Calculated properties

DFT (PBEsol) gives Pt2Mo-type VNi2 (space group Immm) an a-axis lattice constant of 2.502 Å, a unit cell dimension b of 3.523 Å, a length of lattice vector c of 7.519 Å, a ρ_calc of 8.435 g cm⁻³, an average nearest-neighbor distance ⟨dNN⟩ of 2.491 Å and a minimum distance between any two atoms of 2.488 Å. Experiment gives it a = 2.559, b = 3.549, c = 7.641 Å (diffraction, on the paper's own axes).

DFT (PBE) gives Ba2 Te3 (space group I41md) an a-axis lattice constant of 6.592 Å, a length of lattice vector c of 18.17 Å, a ρ_calc of 5.530 g cm⁻³, an average nearest-neighbor distance ⟨dNN⟩ of 3.186 Å and a minimum distance between any two atoms of 2.821 Å.

rVV10 gives WSeTe (space group P63mc) an a-axis lattice constant of 3.472 Å, a length of lattice vector c of 13.70 Å, a ρ_calc of 9.067 g cm⁻³, an average nearest-neighbor distance ⟨dNN⟩ of 2.646 Å and an average spacing between neighboring layers of 6.847 Å.

DFT (PBE) gives Al2 Co1 Ni1 (space group Fm-3m) an a-axis lattice constant of 5.758 Å.

DFT (PBE) predicts that tin replacing aluminum (Sn_Al) (site 2 of 4) in Al4 C5 Hf1 Zr1 (space group Cm) (1 in 12) has an a-axis lattice constant of 5.818 Å, a unit cell dimension b of 3.359 Å, a length of lattice vector c of 13.94 Å, a ⟨dNN⟩ (dopant site, 4-fold coordination) of 2.152 Å and an atomic volume change ΔΩ/Ω0 of 1.993 %.

DFT (PBEsol) predicts that indium replacing zinc (In_Zn) (site 2 of 4) in S2 Se1 Zn3 (space group R3) (1 in 12) has an a-axis lattice constant of 6.768 Å, a length of lattice vector c of 19.03 Å, a ⟨dNN⟩ (dopant site, 4-fold coordination) of 2.659 Å and an atomic volume change ΔΩ/Ω0 of 3.380 %.

r²SCAN+D3(BJ) predicts that Bi2OS2 (space group P4/nmm) has an a-axis lattice constant of 3.947 Å, a length of lattice vector c of 13.90 Å, a ρ_calc of 7.639 g cm⁻³, an average nearest-neighbor distance ⟨dNN⟩ of 2.498 Å and an average spacing between neighboring layers of 13.90 Å. Experimentally, it has a = 3.961, c = 13.808 Å (powder XRD).

DFT (PBEsol) gives gold replacing nickel (Au_Ni) (next to 3 Cd, 2 Ni and 6 Ti) in Cd1 Ni1 Ti1 (space group P-62m) (11.1% Au) an a-axis lattice constant of 7.504 Å, a length of lattice vector c of 2.793 Å, a ⟨dNN⟩ (dopant site, 11-fold coordination) of 2.803 Å and an atomic volume change ΔΩ/Ω0 of 1.594 %.

DFT (PBEsol) predicts that zirconium replacing niobium (Zr_Nb) in ferroelectric LiNbO3 (1 in 8) has an a-axis lattice constant of 5.152 Å, a length of lattice vector c of 13.90 Å, a ⟨dNN⟩ (dopant site, 6-fold coordination) of 2.082 Å and an atomic volume change ΔΩ/Ω0 of 1.223 %.

DFT (PBEsol) gives As1 Cd2 Mg1 P1 (space group P3m1) an a-axis lattice constant of 4.217 Å and a length of lattice vector c of 6.797 Å.

PBE+D3(BJ) gives S substituting for Cl (site 6 of 6) in Sb4P3Cl3 (space group Pm) (8.33% S) an a-axis lattice constant of 11.28 Å, a unit cell dimension b of 3.835 Å, a length of lattice vector c of 11.47 Å, a ⟨dNN⟩ (dopant site, 2-fold coordination) of 2.504 Å and an atomic volume change ΔΩ/Ω0 of -0.648 %.

DFT (PBE) gives Al5 Au1 W2 (space group P4/mmm) an a-axis lattice constant of 3.891 Å and a length of lattice vector c of 8.283 Å.

DFT (PBE) predicts that chalcopyrite MgGeP2 has an a-axis lattice constant of 5.801 Å, a length of lattice vector c of 10.76 Å, a ρ_calc of 2.916 g cm⁻³, an average nearest-neighbor distance ⟨dNN⟩ of 2.408 Å and an average nearest-neighbor distance around P (CN = 4) of 2.456 Å. Measurements on MgGeP2 (sphalerite, F-43m) find a density of 2.92 g/cm³ (298 K, X-ray).

DFT (PBEsol) predicts that Al3 Ga1 In2 N6 (space group Cm) has an a-axis lattice constant of 12.03 Å, a unit cell dimension b of 3.245 Å, a length of lattice vector c of 7.710 Å, a ρ_calc of 5.297 g cm⁻³, an average nearest-neighbor distance ⟨dNN⟩ of 1.939 Å and an average nearest-neighbor distance around Ga (CN = 4) of 1.982 Å.

DFT (PBEsol) gives zinc replacing aluminum (Zn_Al) (site 4 of 5) in Al10 Mo1 Ti1 (space group P312) (1 in 30) an a-axis lattice constant of 4.920 Å, a length of lattice vector c of 8.919 Å, a ⟨dNN⟩ (dopant site, 12-fold coordination) of 2.797 Å and an atomic volume change ΔΩ/Ω0 of -0.083 %.

DFT (PBEsol) predicts that arsenic replacing silicon (As_Si) (next to 4 Co) in Co2 Ni1 Si6 (space group P-3m1) (16.7% As) has an a-axis lattice constant of 3.804 Å, a length of lattice vector c of 9.362 Å, a ⟨dNN⟩ (dopant site, 4-fold coordination) of 2.349 Å and an atomic volume change ΔΩ/Ω0 of 3.517 %.

rev-vdW-DF2 gives Ge1 Sb4 Sn1 Te8 (space group C2/m) an a-axis lattice constant of 27.53 Å, a unit cell dimension b of 4.329 Å, a length of lattice vector c of 7.517 Å, a ρ_calc of 6.327 g cm⁻³, an average nearest-neighbor distance ⟨dNN⟩ of 3.031 Å and a β angle of the conventional unit cell of 95.38 deg.

PBE+D3(BJ) gives Bi4 S1 Se3 Te2 (space group C2/m) an a-axis lattice constant of 19.48 Å, a unit cell dimension b of 4.191 Å, a length of lattice vector c of 7.263 Å, a ρ_calc of 7.670 g cm⁻³, an average nearest-neighbor distance ⟨dNN⟩ of 2.924 Å and a β angle of the conventional unit cell of 96.60 deg.

PBE+D3(BJ) predicts that Bi3 S1 Sb1 Te5 (space group P1) has an a-axis lattice constant of 4.302 Å, a unit cell dimension b of 7.440 Å and a length of lattice vector c of 10.25 Å.

PBE+D3(BJ) predicts that Pt2 S1 Se1 Te2 (space group P3m1) has an a-axis lattice constant of 3.880 Å and a length of lattice vector c of 9.588 Å.

r2SCAN meta-GGA gives Se substituting for Sb (site 1 of 4) in Ga3AlSb4 (space group P3m1) (1 in 16) an a-axis lattice constant of 4.341 Å, a length of lattice vector c of 14.20 Å, a ⟨dNN⟩ (dopant site, 4-fold coordination) of 2.630 Å and an atomic volume change ΔΩ/Ω0 of -0.308 %.

DFT (PBEsol) gives S1 Se3 (space group P31) an a-axis lattice constant of 8.184 Å and a length of lattice vector c of 4.951 Å.

DFT (PBEsol) gives lead replacing indium (Pb_In) in chalcopyrite CuInSe2 (1 in 8) an a-axis lattice constant of 5.790 Å, a length of lattice vector c of 11.67 Å, a ⟨dNN⟩ (dopant site, 4-fold coordination) of 2.811 Å and an atomic volume change ΔΩ/Ω0 of 1.301 %.

r2SCAN meta-GGA predicts that Li1 Na2 O6 Rh3 (space group C2/m) has an a-axis lattice constant of 5.364 Å, a unit cell dimension b of 9.284 Å, a length of lattice vector c of 5.301 Å, a ρ_calc of 6.119 g cm⁻³, an average nearest-neighbor distance ⟨dNN⟩ of 2.117 Å and a β angle of the conventional unit cell of 109.8 deg.

r2SCAN meta-GGA gives layered LiNbO2 an a-axis lattice constant of 2.903 Å and a length of lattice vector c of 10.44 Å. When it is measured, a = 2.921, c = 10.459 Å (diffraction).

DFT (PBEsol) gives ZrTaN2 (space group P-6m2) an a-axis lattice constant of 3.037 Å and a length of lattice vector c of 5.533 Å.

DFT (PBE) gives Al4 Ni1 (space group R-3m) an a-axis lattice constant of 2.837 Å and a length of lattice vector c of 32.16 Å.

DFT (PBE) gives a sheet of Ge2AsP an a-axis lattice constant of 3.735 Å, a unit cell dimension b of 21.83 Å, an average nearest-neighbor distance ⟨dNN⟩ of 2.415 Å, a thickness d from the bottommost to the topmost atom of 5.039 Å and an average nearest-neighbor distance around Ge (CN = 4) of 2.447 Å.

DFT (PBEsol) gives Nb substituting for Ta in Sr2TiTaO6 (space group I4/m) (1 in 4) an a-axis lattice constant of 5.586 Å, a length of lattice vector c of 7.949 Å, a ⟨dNN⟩ (dopant site, 6-fold coordination) of 2.005 Å and an atomic volume change ΔΩ/Ω0 of -0.091 %.

r2SCAN meta-GGA predicts that tin replacing antimony (Sn_Sb) (site 1 of 2) in As4 In7 Sb3 (space group P1) (1 in 6) has an a-axis lattice constant of 6.305 Å, a unit cell dimension b of 7.704 Å, a length of lattice vector c of 9.975 Å, a ⟨dNN⟩ (dopant site, 4-fold coordination) of 2.783 Å and an atomic volume change ΔΩ/Ω0 of -0.256 %.

r2SCAN meta-GGA gives C1 Hf4 N3 (space group C2/m) an a-axis lattice constant of 10.65 Å, a unit cell dimension b of 3.212 Å, a length of lattice vector c of 5.566 Å, a ρ_calc of 13.59 g cm⁻³, an average nearest-neighbor distance ⟨dNN⟩ of 2.255 Å and a β angle of the conventional unit cell of 99.96 deg.

PBE+D3(BJ) gives bismuth replacing selenium (Bi_Se) in Mo2 S2 Se1 Te1 (space group P3m1) (1 in 4) an a-axis lattice constant of 3.250 Å, a length of lattice vector c of 12.88 Å, a ⟨dNN⟩ (dopant site, 3-fold coordination) of 2.843 Å and an atomic volume change ΔΩ/Ω0 of 1.601 %.